Volume: theory against experiment

C2H5ClCuO4 (P21/c): measured: 10.40 Å³/atom (100 K, diffraction) | calculated: r2SCAN+rVV10 9.98 Å³/atom
Tl3Al13S21 (Cm): measured: 22.85 Å³/atom (295 K, diffraction) | calculated: r²SCAN 23.3 Å³/atom; HSE06 23.62 Å³/atom
In2VO5 (Pnma): measured: 11.62 Å³/atom (diffraction) | calculated: r²SCAN 11.69 Å³/atom; HSE06 11.62 Å³/atom
C6H6N2O2S (P-1): measured: 10.93 Å³/atom (293 K, diffraction) | calculated: rVV10 10.27 Å³/atom; r2SCAN+rVV10 10.05 Å³/atom; MACE-MPA-0+D3(BJ) (machine-learned potential) 11.25 Å³/atom; r2SCAN+D3(BJ) 10.18 Å³/atom
PrAu2In (Fm-3m): measured: 21.95 Å³/atom (diffraction) | calculated: r²SCAN 22.62 Å³/atom; LDA+U 21.12 Å³/atom; PBEsol 21.45 Å³/atom; PET-OMat-S (machine-learned potential) 23.09 Å³/atom
Ho2(C2O4)(HPO3)2·4H2O (P-1): measured: 10.48 Å³/atom (296 K, diffraction) | calculated: r²SCAN 10.21 Å³/atom
Zr5Te4 (I4/m): measured: 24.74 Å³/atom (293 K, diffraction) | calculated: r2SCAN+rVV10 25.06 Å³/atom; PET-OMat-S (machine-learned potential) 25.4 Å³/atom; PBEsol 24.34 Å³/atom; PBE 25.39 Å³/atom; PET-OMAD-S (machine-learned potential) 24.39 Å³/atom
α-Mg3Sb2: measured: 26.18 Å³/atom (diffraction) | calculated: PBE0 26.07 Å³/atom; PET-OMAD-S (machine-learned potential) 25.7 Å³/atom; PBEsol 25.81 Å³/atom; MS2 25.88 Å³/atom; HSE06 26.13 Å³/atom